rhombohedral Zn$_4$CdSe$_5$ in R3m by DFT-PBE => volume 25 Å³/atom
orthorhombic InAl$_2$N$_3$ in Cmc2$_1$ by MACE-MPA-0 (machine-learned potential) => volume 12 Å³/atom
tetragonal B$_2$NP in P$\bar{4}$m2 by DFT-PBE => volume 9 Å³/atom
rock-salt rubidium bromide by WC => volume 41 Å³/atom; vs measured: volume = 40.65 Å³/atom (diffraction)
Cd2CaBaO4 in P4/mmm, #123 by DFT-PBEsol => volume 16 Å³/atom
FePt2Ni3 in P4/mmm, -2% biaxial strain in the (001) plane by DFT-PBEsol => volume 12 Å³/atom
cubic CuPt$_7$ in Fm$\bar{3}$m by GFN1-xTB (tight binding) => volume 17 Å³/atom; vs measured: volume = 14.77 Å³/atom (diffraction)
trigonal GeSi$_2$C$_2$Sn in P3m1 by PET-MAD-S 1.6 (machine-learned potential) => volume 15 Å³/atom
tetragonal NiCoFe$_2$ in P4mm, +3% uniaxial strain along [110] by PET-OMat-S (machine-learned potential) => volume 12 Å³/atom
trigonal AlGa$_4$InN$_6$ in P3m1 by SevenNet-l3i5 (machine-learned potential) => volume 12 Å³/atom
rhodochrosite (manganese(II) carbonate) in R$\bar{3}$c by DFT-PBE => volume 11 Å³/atom; vs measured: volume = 10.29 Å³/atom (295 K, diffraction)
cubic perovskite potassium tantalum oxide, +2.4% biaxial strain in the (111) plane by DFT-PBE => volume 13 Å³/atom; vs measured: unstrained KTaO3 (Pm-3m): volume = 12.69 Å³/atom (298 K, diffraction)
orthorhombic cobalt(II) chromate in Cmcm, +1.6% biaxial strain in the (010) plane by MACE-MPA-0 (machine-learned potential) => volume 13 Å³/atom; vs measured: unstrained CoCrO4 (Cmcm): volume = 11.92 Å³/atom (diffraction)
cubic Fe$_4$InLiO$_8$ in F$\bar{4}$3m by MACE-MPA-0 (machine-learned potential) (remark: not the ground state) => volume 12 Å³/atom
rhombohedral VTi$_3$C$_2$N$_2$ in R$\bar{3}$m, -0.8% uniaxial strain along [0001] by DFT-PBE => volume 10 Å³/atom
cubic perovskite caesium lead iodide by DFT-PBE => volume 52 Å³/atom; vs measured: CsPbI3 (Pnma): volume = 47.46 Å³/atom (295 K, diffraction)
tetragonal ZrHfSi$_2$O$_8$ in I$\bar{4}$m2, at 20 GPa by WC => volume 10 Å³/atom
open-framework elemental silicon (Si24) in Cmcm by DFT-PBE => volume 22 Å³/atom; vs measured: Si (Fd-3m): volume = 20.02 Å³/atom (diffraction)
orthorhombic Ga$_3$PAs$_2$ in Imm2 by PET-OMAD-S (machine-learned potential) => volume 22 Å³/atom
1T-hafnium disulphide by r2SCAN+rVV10 => volume 22 Å³/atom
cubic zirconium monotelluride in F$\bar{4}$3m by DFT-PBEsol => volume 33 Å³/atom; vs measured: ZrTe (P-6m2): volume = 23.68 Å³/atom (diffraction)
cubic Hg$_4$Ni in Im$\bar{3}$m by rev-vdW-DF2 => volume 23 Å³/atom
CuAgAl2Se4 in I-4, +2% biaxial strain in the (001) plane by MACE-MPA-0+D3(BJ) (machine-learned potential) => volume 23 Å³/atom
zinc-blende GaAs in F-43m, -1.5% uniaxial strain along [111] by revPBE => volume 24 Å³/atom; vs measured: unstrained GaAs (F-43m): volume = 22.59 Å³/atom (diffraction)